CrS (space group C2/c) / SCAN / Cr spin magnetic moment ms 3.29 μ_B [measured: ordered moment = 3.4 μB (monoclinic, for Cr, neutron diffraction)]
Ba2Cu3O4Cl2 (space group I4/mmm) / BEEF-vdW / vL 4.10 km s⁻¹ / transverse sound speed cT 2.18 km s⁻¹ / Debye temperature θD 249 K
OsO2 (space group P42/mnm) / r2SCAN0 / cell parameter a 4.484 Å / unit-cell parameter c 3.173 Å [measured: a = 4.51, c = 3.19 Å (tetragonal)]
orthorhombic CuLa3O2S3 (space group Pnma, orthorhombic) / rev-vdW-DF2 / mean atomic volume 19.1 Å³/atom [measured: volume = 19.20 Å³/atom (diffraction)]
cubic CdF2 / r2SCAN+rVV10 / bulk modulus B 118 GPa [measured: bulk modulus = 105.4 GPa (adiabatic)]
YNiSb (space group F-43m) / PBE / mean atomic volume 21.5 Å³/atom [measured: volume = 20.96 Å³/atom (diffraction)]
monoclinic I6Pb5S2 (space group C2/m, monoclinic), on the r2SCAN+rVV10 structure / r2SCAN0 / calculated min. direct gap 3.34 eV [measured: optical gap = 2.0 eV (approximate value, reflection spectra)]
pyrochlore Hf2La2O7 / r2SCAN+D3 / mean atomic volume 14.1 Å³/atom
zinc blende CSi / rVV10 / cell parameter a 4.394 Å [measured: a = 4.36 Å (β (cubic))]
beta-GaS / SCAN / calculated bandgap energy 2.06 eV [measured: band gap = 2.5 eV]
monoclinic B3KO5 (space group P21/c, monoclinic) / HSE06+D3 / mean atomic volume 11.8 Å³/atom
demicheleite-(I) (BiIS), on the r2SCAN+rVV10 structure / r2SCAN+rVV10 with independent particles and HSE06's gap, where absorption reaches 1 per μm / calculated Eg,opt 2.51 eV [measured: optical gap = 1.64 eV (optical absorption)]